orthorhombic Mn1 O4 U1 (Imma) by r2SCAN+U -> volume per atom 13 Å³ per atom; vs experimental value: volume 13.06 Å³/atom (diffraction)
orthorhombic Cu1 O1 (Cccm) by HSEsol -> volume per atom 10 Å³ per atom; vs experimental value: Cu1 O1 (C2/c): volume 10.13 Å³/atom (diffraction)
GeTeS (Cc) by r2SCAN+rVV10 -> heat of formation -0.2 eV per atom
tetragonal Ca1 Ga2 Ni4(211) (P4$_2$/mnm), no spin by DFT (r2SCAN) -> surface energy σ 1.4 J m⁻²
monoclinic Mo1 N5 Nb1 Zr1 (P2$_1$/c) by DFT (r2SCAN) -> volume per atom 13 Å³ per atom
orthorhombic Cu2 Ni1 W1 (Pmm2) by a learned potential, harmonic, on a structure that the potential relaxed and DFT didn't -> frequency of the softest zone-centre optic mode with a machine-learning interatomic potential (negative when imaginary) 11 cm-1, MLIP highest zone-center phonon frequency without the non-analytical correction 286 cm-1, lowest phonon frequency at cell-doubling wavevectors from a machine-learning potential (negative if imaginary) 5 cm-1, most negative phonon frequency (MLIP, 0 if no imaginary modes) 0 cm-1, upper limit of the phonon spectrum predicted by an ML potential 295 cm-1, ⟨ω$_{ph}$⟩ (ML potential) 171 cm-1
orthorhombic Cu5 In3 (Pmm2) by DFT (r2SCAN) -> heat of formation 0.0 eV per atom
monoclinic Ni1 O5 Rh1 Sc1 (P2$_1$/c) by hybrid DFT (HSE06) -> volume per atom 10 Å³ per atom
monoclinic S (P2/c), no spin by r2SCAN+rVV10 -> heat of formation 0.0 eV per atom; vs experimental value: S (monoclinic β, P21/c): formation enthalpy 0.3 kJ/mol (relative to rhombic sulfur)
monoclinic Co1 S4 Ta1 (Cm) by r2SCAN+rVV10 -> heat of formation -0.8 eV per atom
cubic Co6 Pd1 Pt1 (Fm$\bar{3}$m) by DFT (PBEsol) -> magnetic moment 1.4 μ_B/atom
orthorhombic Ru1 Sb4 Y3 (Pbcm) by r2SCAN+rVV10 -> theoretical energy band gap 0.0 eV
rhombohedral ordered Mg$_{0.5}$Cd$_{0.5}$O (R$\bar{3}$m) by derived from the RPA on formation and cohesion (on r2SCAN's orbitals) -> RPA-calculated energy of formation per atom of oxygen -4.21 eV
monoclinic B1 Ge1 O5 P1 (C2/c) by r2SCAN+rVV10 -> volume per atom 13 Å³ per atom
Mo5N4 (Pnma), no spin by DFT (r2SCAN) -> volume per atom 11 Å³ per atom
monoclinic Li1 Mg8 Mn2 O15 Sc1 V3 (Cm) by hybrid DFT (HSE06) -> volume per atom 10 Å³ per atom
hexagonal C2 Hf2 N1 Ta1(0001) (P6$_3$mc) by DFT (r2SCAN) -> surface energy σ 2.8 J m⁻²
monoclinic Cu3 O6 Sc1 (P2$_1$/c) by DFT (r2SCAN) -> heat of formation -1.4 eV per atom
monoclinic C2 Cs2 I2 K2 Pt1 (C2/m) by r2SCAN+rVV10 -> bulk modulus 21 GPa
tetragonal Ge1 N4 Zr2 (I$\bar{4}$2d) by DFT (r2SCAN) -> magnetic moment 0.0 μ_B/atom
triclinic Fe1 In1 Mg3 N4 (P1) by DFT (r2SCAN) -> heat of formation -0.6 eV per atom
rutile TaO2 (P42/mnm) by DFT (r2SCAN) -> modulus of rigidity 115 GPa, E-modulus 302 GPa
triclinic Cr1 F8 Ti1 (P$\bar{1}$) by r2SCAN+U+rVV10 (remark: the magnetic order is undecided) -> magnetic moment 0.1 μ_B/atom
orthorhombic Mn1 S3 Sr2 (Pmn2$_1$) by DFT (r2SCAN) -> heat of formation -2.0 eV per atom
AlBO3 (C2/c) by DFT (r2SCAN) -> theoretical dE_g/d ln V -13.17 eV, band gap pressure coefficient 50.1 meV per GPa, theoretical volume deformation potential of the minimum direct band gap -13.31 eV
orthorhombic Br7 Ge1 Pt1 Sm1 (Cmc2$_1$) by r2SCAN+rVV10 (remark: 4f moments left out) -> magnetic moment 0.0 μ_B/atom
tetragonal Cu1 Na2 O4 Si1 (P4$_2$/m) by r2SCAN+U -> stabilization energy of the best altermagnetic state over the best non-altermagnetic state -3.8 meV per magnetic atom
A-site-ordered perovskite BaLaCo2O6 (P4/mmm), double counting: following, bands: r2scan, kelvin: 600 by r2SCAN+DMFT at 600 K, paramagnetic -> band gap of the paramagnetic state from DMFT 0.0 eV, long-time local moment from DMFT 0.44 μB, DMFT local moment μ$_{loc}$ (instantaneous) 1.27 μB
InAlO (Pm) by DFT (r2SCAN) -> volume per atom 16 Å³ per atom
monoclinic Mo5 P3 (Pm) by r2SCAN+rVV10 -> magnetic moment 0.0 μ_B/atom
monoclinic C1 Ga5 (P2/m) by DFT (r2SCAN) -> heat of formation 0.1 eV per atom
orthorhombic Mg3 Ni1 Sb1 (Pbam) by r2SCAN+rVV10 -> theoretical energy band gap 0.0 eV